Computed values

tetragonal CaMg4Sn3 (space group P4/mmm) was studied in WC, where its average DOS within approximately ±0.4 eV of the Fermi level equals 0.266 states/eV per atom.

Within DFT (PBEsol), a (010) slab of orthorhombic HfGeO4 (space group Cmmm) (9.9 Å thin film) is found to have an ionization energy of 7.01 eV.

Within DD-r2SCANH, a neutral vacancy on the S sublattice (next to 1 Bi and 2 La) in monoclinic Rb2LaBiS4 (space group P2/m) (supercell size: 32 atoms) is found to have a calculated max. energy gap near E_F of 2.122 eV and a calculated E_LUMO − E_HOMO of 2.122 eV.

Within DFT (PBEsol), rhombohedral AlZn2SbO6 (space group R3) is found to have a cell volume per atom of 10.1 Å^3/atom.

Within vdW-DF3-opt1, Si substituting for As (site 2 of 6) in In6GaAs6Sb (space group Cm) (1 in 18) (remark: doubtful) is found to have an energy of substitution of 1.27 eV.

monoclinic Rb2MgZn2Se4 (space group C2/m) was studied in DFT (PBEsol), where its lowest Γ-point phonon frequency excluding acoustic modes (imaginary reported as negative) equals 55.00 cm-1.

Within HSE06 hybrid DFT, Mg3VRh4 (space group P4/mmm) is found to have a calculated bandgap of 0.00 eV.

Within DFT-LDA, monoclinic V3MoB4 (space group Pm) is found to have an average DOS within approximately ±0.4 eV of the Fermi level of 0.393 states/eV per atom.

A Ga atom occupying an Al lattice site in cubic HfFePtAl (space group F-43m) (substituted fraction x = 1/8) was studied in vdW-DF2, where its average DOS within approximately ±0.4 eV of the Fermi level equals 0.463 states/eV per atom, its spin polarization near the Fermi level equals 57.21 %, its net magnetic moment of the simulation cell (spin only) equals 7.944 μ_B and its highest spin moment of any atom equals 1.088 μ_B.

Within MACE-MPA-0+D3(BJ) (machine-learned potential), a neutral vacancy on the O sublattice (4-fold site) in monoclinic Sr2InSbO6 (space group C2/m) (30-atom supercell, referenced to the pure elements) is found to have a formation energy of 4.11 eV.

tetragonal Cs2GaH4Cl (space group P4/mmm) was studied in HSE06 hybrid DFT, where its a-axis length equals 6.599 Å, its c-axis lattice parameter equals 5.043 Å, its ρ equals 2.835 g/cm^3, its average nearest-neighbor distance equals 2.220 Å and its mean bond length at the Cl site for 2-fold coordination equals 2.522 Å.

monoclinic ordered In0.75Ga0.25Sb0.25As0.75 (space group Pm) was studied in DFT-LDA (remark: doubtful: the cell and its end members may not have kept one structure), where its mixing enthalpy with respect to Amm2 In3GaAs4 and Amm2 In3GaSb4 equals 11.10 meV atom⁻¹.

A (110) slab of triclinic Ti5Mo (space group P-1) (5.3 Å thin film) was studied in r2SCAN+SOC, where its average DOS within approximately ±0.2 eV of the Fermi level equals 1.266 states/eV per atom.

A neutral vacancy on the Ge sublattice in hexagonal Rb2GeF6 (space group P63mc) (supercell size: 36 atoms) was studied in DFT (PBEsol) (remark: doubtful: the cell, or its vacuum, may be too small for this result), where its net magnetic moment of the simulation cell (spin only) equals 4 μ_B and its highest spin moment of any atom equals 0.802 μ_B.

Within PBEsol+DMFT, orthorhombic Ti2TaMoCo8 (space group Pmm2) is found to have a long-time d-shell moment in the paramagnet (maximum over sites) of 0.265 μ_B and a largest unscreened (instantaneous) d-shell local moment of 1.799 μ_B.

Within r2SCAN+SOC, a neutral Si vacancy (next to 8 Mo and 2 Si) in TaMo4Si3 (space group C2/c) (32-atom cell) is found to have an average DOS within approximately ±0.4 eV of the Fermi level of 0.593 states/eV per atom.

A sheet of WMoTe4 (space group Cmm2) (1 layer) was studied in r2SCAN+rVV10, where its ionization energy equals 4.98 eV.

Within DFT (PBEsol), MnCo2Pd3Ni9 (space group Cm) is found to have a magnetic moment of 0.86 μB per atom.

Within DFT-LDA, a (010) slab of monoclinic Sc4N2Se3 (space group C2/m) (3.7 Å thin film) is found to have an EA of 3.78 eV.

Within r2SCAN meta-GGA, tetragonal In5Al2PAs6 (space group I-4m2) is found to have a calculated max. energy gap near E_F of 0.786 eV and a calculated E_LUMO − E_HOMO of 0.786 eV.

Within DFT (PBEsol), a (010) slab of orthorhombic UCdO4 (space group Cmmm) (3.5 Å thin film) is found to have a surface energy per unit area of 0.36 J/m2.

A Hf atom occupying a Cu lattice site in stannite Cu2ZnSnSe4 (substituted fraction x = 1/8) was studied in r2SCAN+rVV10, where its highest spin moment of any atom equals 0.152 μ_B.

tetragonal ScTi2PtN (space group I4/mcm) was studied in HSE06 hybrid DFT, where its average DOS within approximately ±0.4 eV of the Fermi level equals 0.293 states/eV per atom.

The (001) surface of Nb2Sn (space group I4/mmm) (18.1 Å film) was studied in MVS, where its work function equals 3.48 eV.

MgZn3O4 (space group Pm) was studied in HSE06 hybrid DFT, where its calculated max. energy gap near E_F equals 3.039 eV and its calculated E_LUMO − E_HOMO equals 3.039 eV. When MgZn3O4 (alloy, P63mc) is measured, the band gap is 3.83 eV (film, optical absorption).

Within DFT (PBEsol), a (110) slab of monoclinic ordered Ge0.4Si0.6 (space group C2/c) (4.7-Å-thick slab passivated with hydrogen) is found to have an ionization energy of 5.29 eV.

Within PET-OMat-S (machine-learned potential), tetragonal CdIn2SnAs4 (space group I-42m) is found to have a c44 of 30.85 GPa, a Poisson's ratio (Hill) of 0.288, an isotropic aggregate V_P of 3.786 km s⁻¹, a speed of sound (shear waves, polycrystal) of 2.066 km s⁻¹ and a Debye characteristic temperature from elastic data of 221.7 K.

monoclinic ordered Hf0.5Zr0.5Mo2O8 (space group C2) was studied in evGW@r2SCAN, where its calculated bandgap equals 5.32 eV.

Within r2SCAN meta-GGA, trigonal SrCu2SnSb2 (space group P-3m1) is found to have an a-axis length of 4.471 Å and a c-axis lattice parameter of 8.605 Å.

eta-Ti3N2 was studied in PET-MAD-S 1.6 (machine-learned potential), where its formation enthalpy equals -1.70 eV atom⁻¹.

orthorhombic ZrSc2Pt3Zn3 (space group Amm2) was studied in DFT-LDA, where its formation enthalpy equals -0.89 eV atom⁻¹.

Within rev-vdW-DF2+U, a Te atom occupying a Zn lattice site (6-fold site) in tetragonal Zn2TiO4 (space group P4322) (substituted fraction x = 1/8) is found to have a net magnetic moment of the simulation cell (spin only) of 2.001 μ_B and a highest spin moment of any atom of 0.912 μ_B.